Simulation summary

RuCo4Ni2 (I4mm) / PBEsol / volume 10.8 Å³ per atom
hexagonal La₂PtAs₂ (#194), bismuth atom occupying an arsenic lattice site (6-fold site), substituted fraction x = 1/12 / PET-OMAD-S (machine-learned potential) / substitution energy 0.97 eV
Y5Ir3 (Cc), Ca substituting for Y (5-fold site), 1 in 20 / r2SCAN / lattice constant a 12.67 Å / lattice constant b 11.01 Å / lattice constant c 6.260 Å / mean distance from the doped site to its 5 nearest neighbours 3.080 Å / change in volume per atom -0.090 %
monoclinic Hf₃Fe₈Ga (#8), neutral iron antisite on the hafnium site (next to 12 Fe, 3 Ga and 1 Hf), vs. pure elements, 36 atoms/cell / PBEsol / formation energy 2.00 eV
tetragonal Mn₂Pt₉Sn (#123) / r2SCAN / density of states within about 0.4 eV of the Fermi level 0.654 states/eV per atom / spin polarisation near the Fermi level 17.96 % / largest spin moment on one atom 4.171 μB
triclinic HgGa₂Se₃Te (#1), neutral missing gallium atom (site 2 of 2), vs. pure elements, 35 atoms/cell / LDA (remark: doubtful: it includes the strain energy of another functional's geometry) / formation energy 2.96 eV
orthorhombic La₂Ir₅B₄ (#69) / optB88-vdW / density of states within about 0.4 eV of the Fermi level 0.283 states/eV per atom
CaS2C2O6F6 (R-3) / r2SCAN+D3(BJ) (remark: doubtful) / hole mass (harmonic mean over directions) 6.429 m_e
trigonal ZrSn₃S₆Se₂ (#156), antimony atom occupying a selenium lattice site (next to 3 Zr), substituted fraction x = 1/6 / LDA (remark: doubtful: the moment doesn't fit the electron count, so bands are partly filled on this k-mesh) / net spin moment of the cell 0.750 μB / largest spin moment on one atom 0.262 μB
orthorhombic VIr₂Al₈ (#71), (001) surface plane, 5.5 Å slab / TM / density of states within about 0.2 eV of the Fermi level 0.644 states/eV per atom
PtCoO₂ delafossite, tellurium atom occupying a cobalt lattice site, substituted fraction x = 1/7 / OFR2 / density of states within about 0.4 eV of the Fermi level 0.465 states/eV per atom
monoclinic Mg₂Zn₆S₇Se (#8), neutral missing magnesium atom (site 1 of 2), supercell of 32 atoms / r2SCAN+rVV10 (remark: doubtful: the moment doesn't fit the electron count, so bands are partly filled on this k-mesh) / net spin moment of the cell 1.866 μB / largest spin moment on one atom 0.379 μB
BiAsSe2S (C2/m) / SCAN0 / theoretical band gap 1.18 eV
orthorhombic Ge₂SeTe (#26), nanosheet, 3-layer-thick film / r2SCAN+rVV10 (remark: doubtful: the cells may differ in a second way, such as a distortion that only some of them made, so their differences needn't come from the stated change) / ionization potential 4.37 eV
rhombohedral InCrO₃ (#148) / PBEsol / largest spin moment on one atom 2.522 μB [measured: InCrO3 (Pnma): ordered moment = 2.5 μB (for Cr, 1.5 K, neutron powder diffraction)]
orthorhombic Fe₃PtNi₂ (#65), (100) surface plane, 7.2 Å slab / PBEsol / surface energy 2.66 J/m²
Gd2S3-type Sc₂O₃ (#62) / r2SCAN / volume 10.3 Å³ per atom [measured: Sc2O3 (Ia-3): volume = 11.89 Å³/atom (296 K, diffraction)]
tetragonal NbRh₂Al (#123), (110) surface plane, 4.1 Å slab / r2SCAN / mean distance to the nearest neighbour 2.595 Å / distance between the film's outermost nuclei 2.083 Å / shortest distance between two atoms 2.582 Å
tetragonal Mg₄Ag₄BiSb₃ (#107) / r2SCAN / density 6.771 g/cm³ / mean distance to the nearest neighbour 2.914 Å / lattice constant a 6.260 Å / lattice constant c 13.80 Å / mean distance from Bi to its 9 nearest neighbours 3.049 Å / mean distance from Sb to its 9 nearest neighbours 3.015 Å
permingeatite (Cu₃SbSe₄) / r2SCAN (remark: doubtful: it includes the strain energy of another functional's geometry) / formation energy -0.24 eV per atom [measured: formation enthalpy = -178.6 kJ/mol (powder, 298 K, EMF)]
rhombohedral GaAl₃As₂Sb₂ (#160), tin atom occupying an arsenic lattice site (next to 4 Al), substituted fraction x = 1/8 / SCAN+rVV10 / theoretical gap between filled and empty levels 0.000 eV
tetragonal Np₂Rh₂In (#127) / HSE06 / net magnetic moment 1.37 μB per atom
tetragonal GaAl₄As₃Sb₂ (#119), (100) surface plane, 8.3 Å slab / r2SCAN / electron affinity 4.05 eV
trigonal Na₃Bi (#165), (101̄1) surface plane, 10.3 Å slab / HSE12s+SOC (remark: doubtful: the gap is so narrow that the bands may be crossed or inverted) / theoretical smallest direct gap 0.125 eV [measured: Na3Bi (bilayer (two triple layers), (001) oriented, P63/mmc): band gap = 0.41 eV (few layers, film, 2 layers, 5 K, scanning tunnelling spectroscopy)]